Within r2SCAN meta-GGA, Ba2Al3Si (Pmm2) is found to have a phonon-limited resistivity at 300 K along the best direction in r2SCAN, with any correction for spin-orbit coupling of 73.51 μΩ cm.

Within strained cells' stresses (r²SCAN), LiSiS2 (P2/m) is found to have a longitudinal modulus, as AMSET was given it of 70 GPa.

Within r²SCAN+rVV10, Zn2MgSe3 (Imm2, #44) is found to have a bulk modulus of 61 GPa.

Within rev-vdW-DF2, Bi3NaO4Cl2 (Amm2, #38) is found to have a net magnetic moment of 0.00 μB/atom.

Within r2SCAN meta-GGA, AuAlO2 (R-3m) is found to have a bulk modulus of 195 GPa.

Within r²SCAN+U, Ni11NbO20B4 (Pm, #6) is found to have a bulk modulus of 171 GPa.

Within r2SCAN meta-GGA, Sr2PdO3 (C2/c) (temperature: 300) is found to have a lattice thermal conductivity along c at 300 K by the Boltzmann equation in r2SCAN of 2.28 W/(m K).

Within isotropic Eliashberg theory in r²SCAN, Pd4Sr2As3 (I-4m2, #119) is found to have a superconducting temperature by isotropic Eliashberg theory of 0.3 K.

Sr3Si2As4 (C2/c, #15) was studied in HSE06 hybrid DFT, where its complexity factor of the electrons in HSE06 equals 1.8, its electron mass in HSE06, in the lightest direction equals 0.23 mₑ, its electron mass in HSE06, in the heaviest direction equals 2.80 mₑ, its least vertical distance from the electrons' band to the next, near its edge, in HSE06 equals 0.30 eV, its assured complexity factor of the electrons in HSE06 equals 1.8 and its assured density-of-states mass of the electrons in HSE06 equals 0.61 mₑ.

Y5Co5Ga (Cmcm) was studied in r²SCAN+rVV10, where its calculated band gap equals 0.00 eV.

stannite-type InZn2CuSe4 was studied in r2SCAN meta-GGA, where its shear modulus equals 27 GPa and its Young's modulus equals 70 GPa.

Within PBEsol, with independent particles, Fe16Ta6Si7 (Fm-3m, #225) (gap: HSE06, wavelength: 365, period: 100, width: 30, height: 150) is found to have a film's refractive index n at 365 nm of 2.33 and a film's extinction coefficient k at 365 nm of 3.29.

Within HSE06 hybrid DFT, Rb2Sb4O11 (C2/m, #12) is found to have a formation energy of -1.52 eV/atom.

Ti6C2O (C2/m, #12) was studied in r2SCAN meta-GGA, where its formation energy equals -1.14 eV/atom.

Within r2SCAN meta-GGA, the (10-10) LaSiO3F surface (P-62c, #190) is found to have a surface energy of 0.94 J/m2.

Within r2SCAN meta-GGA, Zr3N (R-3c, #167) is found to have a width of the hyperbolic range of photon energy of 0.00 eV, a chroma C* of 4, a lightness L* of 78, a redness a* of 1, a yellowness b* of 4 and a least plasma energy over polarisations of 2.73 eV.

In8Ba8O19 (Cm, #8) was studied in HSE06 hybrid DFT, where its formation energy equals -2.07 eV/atom.

AlNdGe (I4_1md, #109) was studied in r2SCAN meta-GGA (remark: 4f moments left out), where its net magnetic moment equals 0.00 μB/atom. Experimentally, it has a saturation moment per atom of 0.9667 μB (LaPtSi-type tetragonal, single crystal, in a saturating field, 2 K, magnetisation).

wurtzite MgSe was studied in the Wannier-Mott model (on r²SCAN's masses and permittivity) (remark: by the Wannier-Mott model), where its calculated binding energy of the exciton that the optical gap counts equals 0.12 eV.

Within r²SCAN+U, Y2V3O9 (P21) is found to have a formation energy of -3.00 eV/atom.

ordered CdTe0.5S0.5 (R3m, #160) was studied in strained cells' levels (r²SCAN, without spin-orbit coupling), where its electrons' deformation potential equals 3.6 eV.

tetragonal SiS2 (I-42d, #122) was studied in B3LYP (remark: without LO-TO splitting), where its highest zone-center phonon frequency equals 530 cm-1. As measured, SiS2 (bulk chain structure of edge-sharing tetrahedra, Ibam) has a highest zone-centre phonon of 630 cm⁻¹ (Raman).

Within r²SCAN+rVV10, La4Pd3Te (P63/mmc) is found to have a net magnetic moment of 0.00 μB/atom.

ThOTe (P4/nmm) (temperature: 600, bands: hse06, doping: 20) was studied in Boltzmann transport in two models of scattering (r²SCAN's bands fitted to HSE06's, with spin-orbit coupling), where its two-signed Seebeck coefficient at 600 K equals -23 μV/K.

Within r2SCAN meta-GGA, Ba2LaWO6 (P4/mnc) is found to have a calculated band gap of 0.00 eV.

Within phonons at Γ and the response to a field (r²SCAN), InMgCuTe3 (Cm, #8) is found to have a static permittivity, as AMSET was given it of 10.9 and a polar phonon's effective energy of 23 meV.

Within r²SCAN+rVV10, the (1 0 0) AlSO4F surface (P-1, #2) is found to have a surface energy of 0.76 J/m2.

Within r²SCAN+U, V3CaO8 (P-1, #2) is found to have a largest atomic moment of 0.66 μB and a magnetisation of 0.00 T.

the (10-10) InCd6Sr2 surface (P-3m1, #164) was studied in r2SCAN meta-GGA, where its work function equals 2.87 eV.

The (0001) surface of Sr2Bi2Te5 (P-3m1) was studied in r²SCAN+rVV10, where its surface energy equals 0.15 J/m2.

Within anisotropic Eliashberg theory in r²SCAN, In6Cu6Ca (Immm, #71) is found to have a superconducting temperature by anisotropic Eliashberg theory in r2SCAN, with any correction for spin-orbit coupling of 0.0 K.

Within r²SCAN with the gap of HSE06, with independent particles, Fe2K4O5 (P2_1/c, #14) is found to have a film's extinction coefficient k at 248 nm of 0.36 and a film's refractive index n at 248 nm of 2.34.